crystal; symmetry; system; theory; result; expt.
Sr2AlNbO6; #225; +2% isotropic strain within the (001) plane; DFT-PBEsol; volume 12.0 A^3/atom; -
AgAlO2; #122; -; DFT-r2SCAN; volume 12.7 A^3/atom; AgAlO2 (P63/mmc): volume 11.09 Å³/atom (diffraction)
CSi3; #59; -; DFT-r2SCAN; "D(E) averaged from about 0.4 eV below to about 0.4 eV above EF 0.072 states/eV per atom; maximum zone-centre vibrational frequency of the computational cell 792.6 1/cm"; -
In3Al2PSb4; R3m; -; optB88-vdW; volume 31.6 A^3/atom; -
BeZn2SeTe2; #186; -; MACE-MPA-0 (machine-learned potential); volume 25.4 A^3/atom; -
Sr3Ag2Mg2P4; #164; +1% isotropic strain within the (10-10) plane; DFT-PBEsol; "strain energy 1.671 meV per atom; direction-averaged in-plane stress σip (positive for tension) 1.163 GPa"; -
Pb3Zn2Se5; #160; cell parameters taken from Pb3Zn2S5; MS-PBEl; calculated minimum direct energy gap 0.638 eV; -
NaCdI3; #12; -; rVV10; enthalpy of formation -1.12 eV per atom; -
MgZrO3; R3c; -; DFT-PBEsol; enthalpy of formation -3.22 eV per atom; -
Ag4Al3; #71; under biaxial strain of +2% in the (001) plane, other dimensions fixed; HISS; "D(E) averaged from about 0.2 eV below to about 0.2 eV above EF 0.232 states/eV per atom; strain energy 7.504 meV per atom; direction-averaged in-plane stress σip (positive for tension) 3.333 GPa"; -
CaHfPt2; P4/mmm; -; DFT-HSE06; lowest optical-branch frequency at the BZ center (negative for an imaginary mode) 75.20 1/cm; -
V2CGa; R-3m; -; DFT-r2SCAN; "e-ph resistivity at 300 K (I ∥ ab) 24.60 μΩ·cm; c-axis electron-phonon resistivity at 300 K 24.58 μΩ·cm; λep 0.399; mean free path of electrons at 300 K 5.315 nm"; -
La2Y2Ge2O; #139; -; DFT (LDA); enthalpy of formation -1.57 eV per atom; -
RhAlI6; C2; -; r2SCAN+D3(BJ); lowest optical-branch frequency at the BZ center (negative for an imaginary mode) 55.62 1/cm; -
zinc-blende CaSe; -; -; DFT-PBEsol; static dielectric constant κ 6.4; CaSe (Fm-3m): static permittivity 7.8
Ba2MgS3; #71; -; DFT-HSE06; calculated VBM–CBM gap 3.07 eV; -